First-principles data

r2SCAN gives CaUO4 (R-3m) a scattering efficiency of the strongest Raman line above 50 cm⁻¹ of 1302.2 10⁻⁹ per cm and steradian, a scattering efficiency of all the Raman lines above 50 cm⁻¹, longitudinal ones aside of 2764.2 10⁻⁹ per cm and steradian, a share of the strongest Raman line in the spectrum's area of 47 % and a highest vibration at Γ, without the longitudinal shift of 690 cm⁻¹. In experiments on it, the highest zone-centre phonon is 695 cm⁻¹ (powder, micro-Raman spectroscopy). r2SCAN gives Hg3V2O8 (#64) a scattering efficiency of the strongest Raman line above 50 cm⁻¹ of 394.7 10⁻⁹ per cm and steradian, a scattering efficiency of all the Raman lines above 50 cm⁻¹, longitudinal ones aside of 1702.6 10⁻⁹ per cm and steradian, a share of the strongest Raman line in the spectrum's area of 23 % and a highest vibration at Γ, without the longitudinal shift of 898 cm⁻¹. perturbation theory for the Raman spectrum (r2SCAN, on optB86b-vdW's modes) predicts that RbLiO (#62) has a scattering efficiency of the strongest Raman line above 50 cm⁻¹ of 34.1 10⁻⁹ per cm and steradian, a scattering efficiency of all the Raman lines above 50 cm⁻¹, longitudinal ones aside of 102.9 10⁻⁹ per cm and steradian and a share of the strongest Raman line in the spectrum's area of 33 %.